Calculations on Pt4S2Se3Te3 (P1) with r2SCAN+D3(BJ) yield a lattice constant a of 3.814 Å, a lattice constant b of 6.583 Å and a lattice constant c of 10.99 Å. Calculations on a C_{As} center (next to 3 As and 1 Fe) in FeAs₄ (C2/m, #12) (on 1 of 24 sublattice sites) with DFT (r2SCAN) yield a lattice constant a of 10.21 Å, a lattice constant b of 3.677 Å, a lattice constant c of 4.957 Å, a mean distance from the doped site to its 4 nearest neighbours of 2.143 Å and a change in volume per atom of -3.058 %. With DFT (r2SCAN), we obtain for a S_{N} center (site 1 of 4) in HfZr₇N₈ (P6̄m2, #187) (dopant: S, 3.12%) a lattice constant a of 3.194 Å, a lattice constant c of 22.06 Å, a mean distance from the doped site to its 6 nearest neighbours of 2.446 Å and a change in volume per atom of 1.462 %. With DFT (r2SCAN), we obtain for a Ca_{Ba} center in Ba₂SrHf₂O₇ (I4/mmm, #139) (on 1 of 4 sublattice sites) a lattice constant a of 4.131 Å, a lattice constant c of 21.38 Å, a mean distance from the doped site to its 9 nearest neighbours of 2.788 Å and a change in volume per atom of -2.108 %. Calculations on an As_{Sb} center (next to 2 Al and 2 In) in InGaAl₃Sb₅ (P1, #1) (on 1 of 15 sublattice sites) with DFT (r2SCAN) yield a lattice constant a of 4.393 Å, a lattice constant b of 6.213 Å, a lattice constant c of 11.62 Å, a mean distance from the doped site to its 4 nearest neighbours of 2.576 Å and a change in volume per atom of -1.516 %. Calculations on Bi substituting for Sn in Au4In2SnSb (I4/mmm) (1 in 4) with DFT (r2SCAN) yield a lattice constant a of 5.688 Å, a lattice constant c of 11.44 Å, a mean distance from the doped site to its 6 nearest neighbours of 2.917 Å and a change in volume per atom of 0.642 %. Calculations on an Y_{Hf} center (site 4 of 4) in Hf₇C₃ (R3̄m, #166) (on 1 of 28 sublattice sites) with DFT (r2SCAN) yield a lattice constant a of 3.263 Å, a lattice constant c of 55.27 Å, a mean distance from the doped site to its 3 nearest neighbours of 2.434 Å and a change in volume per atom of 1.069 %. With DFT (r2SCAN), we obtain for Ba6PN2 (C2/m) a lattice constant a of 18.70 Å, a lattice constant b of 4.233 Å, a lattice constant c of 9.793 Å, a density of 4.030 g/cm³, a mean distance to the nearest neighbour of 2.794 Å and a β of the conventional cell of 110.1 °. With DFT (PBEsol), we obtain for a Zn_{Ni} center (site 1 of 5) in NbCrNi₁₄ (P4/mmm, #123) (on 1 of 28 sublattice sites) a lattice constant a of 4.986 Å, a lattice constant c of 6.988 Å, a mean distance from the doped site to its 12 nearest neighbours of 2.517 Å and a change in volume per atom of 0.583 %. Calculations on Hf₃Ti₂W₃C₄ (P3m1, #156) with DFT (r2SCAN) yield a lattice constant a of 3.124 Å and a lattice constant c of 19.83 Å. With DFT (r2SCAN), we obtain for Pd substituting for Au in Y2Rh3Au (R-3m) (1 in 4) a lattice constant a of 5.377 Å, a lattice constant c of 13.04 Å, a mean distance from the doped site to its 6 nearest neighbours of 2.650 Å and a change in volume per atom of -0.633 %. Calculations on BaZnGe (P6₃/mmc, #194) with DFT (r2SCAN) yield a lattice constant a of 4.424 Å, a lattice constant c of 9.773 Å, a density of 5.520 g/cm³, a mean distance to the nearest neighbour of 2.881 Å and a shortest distance between two atoms of 2.554 Å. In experiments on it, a = 4.47, c = 9.62 Å (XRD). Calculations on Fr5Br2I3 (C2/m) with hybrid DFT (HSE06) yield a lattice constant a of 18.21 Å, a lattice constant b of 5.499 Å, a lattice constant c of 13.48 Å, a density of 4.684 g/cm³, a mean distance to the nearest neighbour of 3.835 Å and a β of the conventional cell of 119.6 °. With r2SCAN+D3(BJ), we obtain for an As_{Se} center (site 2 of 2) in Se₂S (P2₁, #4) (on 1 of 24 sublattice sites) a lattice constant a of 4.146 Å, a lattice constant b of 8.242 Å, a lattice constant c of 4.757 Å, a mean distance from the doped site to its 2 nearest neighbours of 2.340 Å and a change in volume per atom of 0.301 %. Calculations on Pb substituting for Sn in La2Pt3Al4Sn (P-4m2) (1 in 4) with DFT (r2SCAN) yield a lattice constant a of 4.392 Å, a lattice constant c of 10.62 Å, a mean distance from the doped site to its 4 nearest neighbours of 2.721 Å and a change in volume per atom of 0.425 %. With DFT (r2SCAN), we obtain for Nb substituting for Ca in CaGe2O5 (P-1) (25% Nb) a lattice constant a of 5.482 Å, a lattice constant b of 5.496 Å, a lattice constant c of 6.975 Å and a change in volume per atom of 1.641 %. With DFT (r2SCAN), we obtain for Sc₃Ru₂Ir (P4/mmm, #123) a lattice constant a of 3.200 Å and a lattice constant c of 9.620 Å. Calculations on Sn substituting for Ge (9-fold site) in ScNi6Ge4 (P-6m2) (1 in 12) with DFT (r2SCAN) yield a lattice constant a of 6.791 Å, a lattice constant c of 3.666 Å, a mean distance from the doped site to its 9 nearest neighbours of 2.502 Å and a change in volume per atom of 2.037 %. With DFT (r2SCAN), we obtain for an As_{Al} center in CsCl-type cobalt aluminide (dopant: As, 12.5%) a lattice constant a of 2.837 Å, a mean distance from the doped site to its 8 nearest neighbours of 2.422 Å and a change in volume per atom of 1.655 %. With hybrid DFT (HSE06), we obtain for a Pt_{Ge} center in zinc metagermanate (Pnma, #62) (on 1 of 8 sublattice sites) a lattice constant a of 5.091 Å, a lattice constant b of 7.343 Å, a lattice constant c of 5.015 Å, a mean distance from the doped site to its 6 nearest neighbours of 1.991 Å and a change in volume per atom of 1.395 %. With DFT (r2SCAN), we obtain for As substituting for Te in Ag2In2Se3Te (C2) (1 in 4) a lattice constant a of 13.52 Å, a lattice constant b of 6.160 Å, a lattice constant c of 6.227 Å, a mean distance from the doped site to its 4 nearest neighbours of 2.576 Å and a change in volume per atom of -1.529 %. With DFT (r2SCAN), we obtain for V6Al2C (Immm) a lattice constant a of 5.645 Å, a lattice constant b of 5.938 Å and a lattice constant c of 6.927 Å. Calculations on Si substituting for Ga (next to 1 Fe and 10 Ga) in MnFeGa12 (Amm2) (1 in 24) with DFT (r2SCAN) yield a lattice constant a of 8.918 Å, a lattice constant b of 7.353 Å, a lattice constant c of 6.539 Å, a mean distance from the doped site to its 11 nearest neighbours of 2.753 Å and a change in volume per atom of -0.028 %. With DFT (r2SCAN), we obtain for an As_{Se} center (site 3 of 4) in Cd₂HgSe₂Te (Cm, #8) (on 1 of 12 sublattice sites) a lattice constant a of 16.46 Å, a lattice constant b of 4.449 Å, a lattice constant c of 10.55 Å, a mean distance from the doped site to its 4 nearest neighbours of 2.582 Å and a change in volume per atom of -0.268 %.